Computed values

monoclinic SnTi3CGe3 [Cm, No. 8]
functional: SevenNet-0 (machine-learned potential)
remark: doubtful: it relaxed to a cell whose proportions differ from the given one's by over 8%
V/N: 17 A^3/atom

orthorhombic SnF2Br2 [Cmmm, No. 65]
functional: GLLB-SC
CBM effective mass: 0.47 mₑ

rhombohedral GeGa2Te4 [R-3m, No. 166]
functional: PET-MAD-S 1.6 (machine-learned potential)
V/N: 27 A^3/atom

orthorhombic In3P2Sb [Imm2, No. 44]
functional: r2SCAN+rVV10
calculated minimum direct band gap: 0.294 eV

GeS, ultrathin sheet
functional: DFT-PBEsol
calculated band gap: 1.2 eV

hexagonal Co2Al5 intermetallic [P63/mmc, No. 194], +2.4% biaxial strain in the (0001) plane
functional: SCAN
calculated band gap: 0.0 eV

orthorhombic TiCoSi (titanium cobalt silicide) [Pnma, No. 62]
functional: DFT-PBE
maximum spin magnetic moment on a single atom: 0.000 Bohr magnetons

trigonal HfMoN2 (hafnium molybdenum nitride) [P-3m1, No. 164]
functional: DFT-PBEsol
⟨vF⟩: 3.779 10⁵ m/s

rhombohedral AuGaNI [R3m, No. 160]
functional: rev-vdW-DF2
V/N: 21 A^3/atom

orthorhombic KRbAu2O4 (potassium rubidium gold oxide) [Amm2, No. 38], -1% biaxial strain in the (001) plane
functional: PBE+D3
remark: doubtful: it relaxed to a cell whose proportions differ from the given one's by over 8%
strain energy per atom: 1.203 meV atom⁻¹
mean in-plane normal stress in the tension-positive convention: -0.981 GPa

alpha-Zr2N2S, -1.2% biaxial strain in the (11-20) plane
functional: HSE06@PBE
calculated band gap: 1.7 eV
lab value: Zr2N2S (P63/mmc): optical gap 2.9 eV (film, nanostructure, 99 nm, ellipsometry)

CdI2-type TiTe2
functional: rVV10
calculated band gap: 0.0 eV
lab value: band gap 0 eV (metallic, no gap)

tetragonal TiWRu2 intermetallic [P4/mmm, No. 123]
functional: DFT-PBEsol
electronic density of states near the Fermi level (within about 0.2 eV): 0.700 states/eV per atom
⟨vF⟩: 4.660 10⁵ m/s

orthorhombic CaBr2, -0.5% uniaxial strain along [010]
functional: HSE06@PBE
calculated minimum direct band gap: 5.981 eV

rhombohedral ScTiGa2O6 (scandium titanium gallium oxide) [R3, No. 146]
functional: DFT-PBEsol
electronic density of states near the Fermi level (within about 0.2 eV): 0.513 states/eV per atom
spin polarization ratio near the Fermi energy: 97.34 %
maximum spin magnetic moment on a single atom: 0.787 Bohr magnetons

BiOI, ultrathin sheet, +3% uniaxial strain along a shortest lattice vector
functional: DFT-PBE
electron affinity χ: 5.0 eV

trigonal ScAlN2 (scandium aluminum nitride) [P3m1, No. 156]
functional: GW (G₀W₀@PBE)
calculated band gap: 4.5 eV

rhombohedral AlCl3 (aluminum chloride) [R-3c, No. 167]
functional: DFT-HSE06
calculated minimum direct band gap: 4.362 eV

BaSrTiSnO6 [P42/mmc]
functional: DFT-PBE
remark: doubtful: the cells may differ in a second way, such as a distortion that only some of them made, so their differences needn't come from the stated change
V/N: 13 A^3/atom

V2Se5 [I4/mmm]
functional: PET-MAD-S 1.6 (machine-learned potential)
C11: 76.40 GPa
C12: 92.08 GPa
C13: 20.54 GPa
C33: 51.43 GPa
C44: 11.46 GPa

rhombohedral PbZn4S4Se [R3m, No. 160]
functional: DFT-PBEsol
calculated band gap: 0.4 eV

trigonal Mn2NiO3 (manganese nickel oxide) [P-3m1, No. 164], -2.4% uniaxial strain along [0001]
functional: rigid-ion Morse (force field)
V/N: 10 A^3/atom

trigonal Ba2TiVS6 (barium titanium vanadium sulfide) [P-3m1, No. 164], -1% biaxial strain in the (0001) plane
functional: DFT-PBE
magnetic moment per atom: 0.0 μ_B/atom

orthorhombic MnFe2Ni9 intermetallic [Cmmm, No. 65]
functional: MEAM (force field)
bulk modulus K: 183 GPa